crystal; symmetry; theory; mean atomic volume [A^3/atom]; measured
Ni3Sn-type Sc3In; -; vdW-DF2; 24.1; volume = 23.13 Å³/atom (diffraction)
C40 vanadium disilicide; P6422, #181; BEEF-vdW; 12.7; volume = 12.82 Å³/atom (diffraction)
Cs2 In2 O16 Te6; P-1, #2; PBEsol; 18.0; volume = 17.95 Å³/atom (298 K, diffraction)
α-iron tetraphosphide; -; PBE0; 14.2; FeP4 (C2221): volume = 14.13 Å³/atom (diffraction)
Gd1 S3 Sc1; Pnma, #62; revPBE+D3; 20.5; volume = 21.24 Å³/atom (diffraction)
antimony telluride iodide (SbTeI); C2/m, #12; rVV10; 36.9; volume = 34.63 Å³/atom (diffraction)
rutile iron difluoride; -; OFR2; 11.8; volume = 12.17 Å³/atom (diffraction)
C2 Ni1 Y1; Amm2, #38; r2SCAN+D3; 12.0; -